HSE06+D3 predicts that strontium zinc platinum oxide (Sr3ZnPtO6) (R-3c) has an average volume per atom of 13 Å^3/atom. In experiments on it, the volume is 13.65 Å³/atom (293 K, diffraction).
r²SCAN+U predicts that titanium vanadium oxide (Ti2VO4) (C2/c) has a modulus of rigidity (G) of 53 GPa and an elastic modulus of 144 GPa.
r²SCAN with independent particles and HSE06's gap, at long wavelengths gives zinc beryllium sulfide (Zn3BeS4) (I-42m) a long-wavelength birefringence in the independent-particle approximation of 0.007 and a long-wavelength refractive index (IPA) of 2.28.
HSE gives Tl3GeTe3 (P-1) a minimum vertical separation between the two lowest conduction bands near the CBM (HSE06, up to 5 eV) of 0.14 eV.
r²SCAN+D4 gives joséite-B (Bi4Te2S) an enthalpy of formation of -0.2 eV/atom.
r²SCAN gives intermetallic MgMnFe (Amm2) a mass density of 4.86 g/cm³, an E_hull (compound itself excluded from the hull) of 135 meV/atom, an atomisation energy per atom of 3.07 eV/atom and a DOS(E_F) of 0.48 per eV per atom.
r²SCAN+D4 gives ScGeTe4 (P-1) an incompressibility of 16 GPa.
Boltzmann equation in the hybrid HSE06 gives potassium lanthanum telluride (KLaTe2) (R-3m) a relative weight of the Wigner coherence term in κ_lat at 300 K (BTE with the HSE06 hybrid functional) of 3.25 %, a HSE06 Boltzmann-transport lattice thermal conductivity anisotropy (highest/lowest direction) at 300 K of 2.36, a smallest principal value of the HSE06 BTE lattice thermal conductivity tensor at 300 K of 1.21 W m⁻¹ K⁻¹, an average fractional linewidth Γ/ω at T = 300 K from the HSE06 phonon BTE of 1.77 % and a directionally averaged HSE06 κ_L at 300 K of 2.31 W m⁻¹ K⁻¹.
GGA-PBEsol gives a (213)-oriented surface of platinum silicide (Pt2Si) (I4/mmm) an E_vac − E_F of 5.2 eV. Experiment gives Pt2Si (I4/mmm) a work function of 5.6 eV (approximate mid-value of reported values).
r²SCAN+U, with HSE06's ε∞ predicts that Ba2AlV2F11 (P32) has a wavenumber of the highest vibrational mode at the Brillouin zone center with TO–LO splitting of 724 cm⁻¹.
r²SCAN predicts that CoCO3 (R-3c) has an incompressibility of 136 GPa. When CoCO3 (R-3c) is measured, the bulk modulus is 125 GPa.
HSE06+D3 predicts that magnesium gallium sulfide (Mg2Ga2S5) (P-3m1) (temperature: 300) has a c-axis κ_l at T = 300 K obtained by solving the BTE at the HSE06 level of 2.18 W m⁻¹ K⁻¹.
r²SCAN's bands fitted to HSE06's (with spin-orbit coupling) gives SnZnAsP (I212121) an E_g of the adopted band structure in HSE06 with spin-orbit interaction of 1.13 eV.
r²SCAN+rVV10 predicts that copper aluminum selenide (CuAl2Se4) (I-4) has a largest local moment of 0.28 μ_B, a magnetization of 0.07 T, a magnitude of the spin polarisation P at the Fermi energy of 65 % and a min(E_non-FM) − E_FM of 11 meV per magnetic atom.
r²SCANh predicts that zinc blende HgTe (no spin) has an enthalpy of formation of -0.2 eV/atom. Experiment gives HgTe (F-43m) a formation enthalpy of -33.9 kJ/mol (298 K).
r²SCAN predicts that monoclinic Gd2O3 (C2/m) has an incompressibility of 146 GPa. When Gd2O3 (C2/m) is measured, the bulk modulus is 147 GPa (powder, pressure-volume equation of state).
strained cells' stresses (r²SCAN+rVV10) predicts that zinc indium tin phosphide (ZnIn2SnP4) (I-4) (temperature: 600, bands: hse06, carriers: electrons, doping: 19) has a P-wave modulus (AMSET input) of 124 GPa.
r²SCAN gives Ta3NbC4 (Cmmm) a mass density of 12.72 g/cm³, an E_hull (compound itself excluded from the hull) of 8 meV/atom and a DOS(E_F) of 0.31 per eV per atom.
the RPA on the rivals' mixture (on r²SCAN's orbitals) predicts that bismuth arsenide (BiAs) (R3m) has a ΔE_RPA relative to the competing phase mixture of -19 meV/atom.
Boltzmann equation in r²SCAN predicts that TiCaGeO5 (C2/c) has a relative coherence contribution to the lattice thermal conductivity at 300 K (BTE, r2SCAN) of 35.53 %, a lattice thermal conductivity anisotropy ratio κ_max/κ_min at 300 K (BTE, r2SCAN) of 1.37, a lattice thermal conductivity along the least conductive direction at 300 K (BTE, r2SCAN) of 2.19 W m⁻¹ K⁻¹, a mean phonon Γ/ω (r2SCAN, 300 K) of 6.1 % and an average κ_L at 300 K (BTE, r2SCAN) of 2.66 W m⁻¹ K⁻¹.
r²SCAN predicts that Nd11Ru4In9 (Cmmm) has an enthalpy of formation of -0.5 eV/atom.
Boltzmann equation in r²SCAN+rVV10 gives Ga2Te2S (Cc) a relative coherence contribution to the lattice thermal conductivity at 300 K (BTE, r2SCAN) of 1.27 %, a lattice thermal conductivity anisotropy ratio κ_max/κ_min at 300 K (BTE, r2SCAN) of 1.57, a lattice thermal conductivity along the least conductive direction at 300 K (BTE, r2SCAN) of 3.78 W m⁻¹ K⁻¹, a mean relative phonon linewidth at 300 K (BTE, r2SCAN) of 1.03 % and an average κ_L at 300 K (BTE, r2SCAN) of 4.74 W m⁻¹ K⁻¹.
the Boltzmann equation for a metal (r²SCAN, scaled by Ziman's formula, with PBEsol's spin-orbit correction) predicts that intermetallic WRu4Ga3 (R-3m) has an electrical resistivity due to phonon scattering at 77 K in the Ziman approximation, using r2SCAN with any correction for spin-orbit interaction of 2.98 μΩ-cm.
r²SCAN+U predicts that Li2CuW2O8 (P-1) has a net magnetization of 0.0 μB per atom.
Boltzmann equation in r²SCAN+rVV10 predicts that LiAgCl4 (C2/c) has a relative coherence contribution to the lattice thermal conductivity at 300 K (BTE, r2SCAN) of 14.40 %, a κ_L,max/κ_L,min (r2SCAN+vdW, 300 K) of 2.61, a lattice thermal conductivity along the least conductive direction at 300 K (BTE, r2SCAN) of 0.58 W m⁻¹ K⁻¹, a r2SCAN+vdW average phonon linewidth-to-frequency ratio at 300 K of 7.9 % and an average κ_L at 300 K (BTE, r2SCAN) of 1.14 W m⁻¹ K⁻¹.
r²SCAN, from the optical spectrum gives γ-ZrH a ħω_p (Drude) of 3.96 eV.
HSE predicts that magnesium cadmium zinc telluride (Mg2CdZn2Te5) (I-4m2) (temperature: 300) has a phonon thermal conductivity in the direction of highest conductivity at 300 K from HSE06 Boltzmann transport calculations of 7.49 W m⁻¹ K⁻¹, a direction-averaged LTC in the isotopically pure limit at 300 K (phonon BTE at the HSE06 level) of 6.65 W m⁻¹ K⁻¹, a four-phonon scattering fraction for heat-carrying phonons at 300 K (BTE, HSE06) of 19.1 %, a mean free path above which phonons carry half of the heat at 300 K (Boltzmann transport, HSE06) of 121.6 nm, a lattice thermal conductivity κ_a at 300 K (Boltzmann transport, HSE06 hybrid functional) of 7.49 W m⁻¹ K⁻¹ and a κ_L along b at 300 K (BTE, HSE06) of 7.49 W m⁻¹ K⁻¹.
r²SCAN predicts that LaDyIn2O6 (Pmn21) has an electronic dielectric constant of 4.36.
r²SCAN with independent particles and r²SCAN0's gap, where absorption reaches 1 per μm predicts that La2SiO5 (P21/c) (gap: own, wavelength: 589, thickness: 500) (remark: by direct transitions alone, 0.18 eV above the indirect gap) has a threshold energy hν for an absorption coefficient of 1 per micron of 7.46 eV.
r²SCAN+rVV10 predicts that cesium copper titanium selenide (CsCu3TiSe4) (P21/m) has a r2SCAN phonon thermal conductivity in the a direction at 300 K from Boltzmann transport theory of 1.02 W m⁻¹ K⁻¹, a b-axis lattice thermal conductivity at 300 K from the Boltzmann transport equation with r2SCAN of 0.66 W m⁻¹ K⁻¹, a κ_L,c(300 K) from DFT (r2SCAN) + phonon BTE of 0.43 W m⁻¹ K⁻¹, a phonon mean free path at 50% cumulative lattice thermal conductivity at 300 K (BTE, r2SCAN) of 20.3 nm, a Tr(κ_L)/3 of the isotopically pure material at 300 K (BTE, r2SCAN functional) of 0.69 W m⁻¹ K⁻¹ and a fractional four-phonon contribution to the inverse lifetime of heat-carrying phonons at 300 K from Boltzmann transport theory at the r2SCAN level of 13.4 %.
r²SCAN predicts that zirconium telluride (Zr7Te) (Fm-3m) has a mass density of 7.04 g/cm³, an E_hull (compound itself excluded from the hull) of 108 meV/atom, an atomisation energy per atom of 5.43 eV/atom and a DOS(E_F) of 0.98 per eV per atom.
an independent-particle absorption spectrum (r²SCAN, shifted to HSE06's gap) predicts that GaCuPrSrO5 (Cc) (remark: 4f levels left out) has a ν_d of 17.8, a long-wavelength birefringence in the independent-particle approximation of 0.178, a spread in the absorption edge across light polarizations of 0.00 eV, a long-wavelength refractive index (IPA) of 1.99, an IPA optical dielectric constant of 3.96 and a calculated optical absorption edge minus bandgap of 0.72 eV.